Calculated properties

When Hg3 Mg1 S4 (C2/m, monoclinic) is calculated with DFT (LDA) (remark: doubtful), the directional harmonic mean hole mass ⟨1/mh*⟩⁻¹ is 0.397 m0.

When Cu1 Mn3 (Pm3̄m, cubic) is calculated with DFT-PBEsol, the DOS near EF (about ±0.2 eV) is 1.492 states/eV per atom, the Fermi-surface average of vF is 2.365 10⁵ m/s, the spin polarisation in the vicinity of the Fermi level is 34.80 % and the highest spin magnetic moment among all atomic sites is 0.447 μB.

We ran BEEF-vdW on Ca1 Cd3 Zn1 (I4mm, tetragonal) and found that its cell volume per atom is 25.2 Å³/atom.

We ran PET-OMat-S (machine-learned potential) on ScRuNiAl (F-43m) and found that its E_f is -0.62 eV/atom.

We ran hybrid DFT (HSE06) on Bi1 O6 Sr2 Ta1 (Fm3̄m, cubic) and found that its frequency of the lowest Γ-point optical mode (negative values denote imaginary frequencies) is -203.8 1/cm.

We ran PET-OMat-S (machine-learned potential) on O1 Zr1 (P4/nmm, tetragonal) and found that its cell volume per atom is 13.0 Å³/atom. In experiments on O1 Zr1 (Fm-3m), the volume is 12.33 Å³/atom (diffraction).

When K2InBiCl6 (R3) (+3.38% shear strain between [11-20] and [0001]) is calculated with DFT-PBEsol, the calculated band-gap energy is 2.06 eV.

We ran r²SCAN+rVV10 on Ni2 P2 Zr1 (I4/mmm, tetragonal) (ε_biax = -0.5% in the (100) plane) and found that its cell volume per atom is 12.7 Å³/atom.

We ran PET-MAD-S 1.6 (machine-learned potential) on Li4CuNCl2 (Immm) and found that its frequency of the lowest Γ-point optical mode (negative values denote imaginary frequencies) is 104.4 1/cm.

When ScCuIn (P63/mmc) is calculated with hybrid DFT (HSE06) (remark: without LO-TO splitting), the top zone-centre optical mode is 260 1/cm.

When Li1 Sc1 Se2 (P3̄m1, trigonal) is calculated with DFT-PBEsol, the B0 is 49 GPa.

We ran DFT (r2SCAN) on Cd1 Ge1 Se2 (P4/mmm, tetragonal) and found that its cell volume per atom is 22.6 Å³/atom.

When Ga1 P1 S1 Se3 (P1, triclinic) is calculated with hybrid DFT (HSE06), the frequency of the lowest Γ-point optical mode (negative values denote imaginary frequencies) is 57.13 1/cm.

When H2 I1 La1 (R3̄m, rhombohedral) is calculated with r²SCAN+D3(BJ), the cell volume per atom is 20.8 Å³/atom.

When Al1 C1 Nb1 Sc2 (P4/mmm, tetragonal) is calculated with DFT-PBEsol, the DOS near EF (about ±0.2 eV) is 0.569 states/eV per atom, the Hill shear modulus is 93.53 GPa, the E_Hill is 227.4 GPa, the C11 is 265.5 GPa, the C12 is 37.10 GPa and the C13 is 66.96 GPa.

We ran DFT (r2SCAN) on Cl1 Cs1 I4 Rb4 (Immm, orthorhombic) and found that its E_f is -1.92 eV/atom.

We ran SevenNet-0 (machine-learned potential) on CoAlSi (P21/m) and found that its B0 is 114 GPa.

We ran DFT (r2SCAN) on C2 Ge1 Si3 (I4̄m2, tetragonal) (ε_biax = -1.5% in the (100) plane) and found that its cell volume per atom is 13.0 Å³/atom.

When Cs2SiGeH6 (Pm) is calculated with DFT-PBEsol (remark: without LO-TO splitting), the top zone-centre optical mode is 1873 1/cm.

When Mo3 V2 (R3̄m, rhombohedral) is calculated with hybrid DFT (HSE06), the DOS near EF (about ±0.2 eV) is 0.483 states/eV per atom.

When C1 N2 Nb1 Ta2 (Cm, monoclinic) is calculated with DFT-PBEsol, the E_f is -1.00 eV/atom.

We ran DFT-PBEsol on Al3 Cd1 Ge2 La3 (P6̄2m, hexagonal) and found that its cell volume per atom is 23.0 Å³/atom.

We ran PET-MAD-S 1.6 (machine-learned potential) on In1 N3 Sc1 Y1 (P3m1, trigonal) (ε_biax = -0.75% in the (101̄0) plane) and found that its ΔE vs. the undeformed cell is 1.622 meV atom⁻¹ and its average in-plane normal stress (+ tensile, − compressive) is -2.803 GPa.

When Cd1 I4 Li2 (Cmmm, orthorhombic) is calculated with DFT (r2SCAN), the cell volume per atom is 31.8 Å³/atom.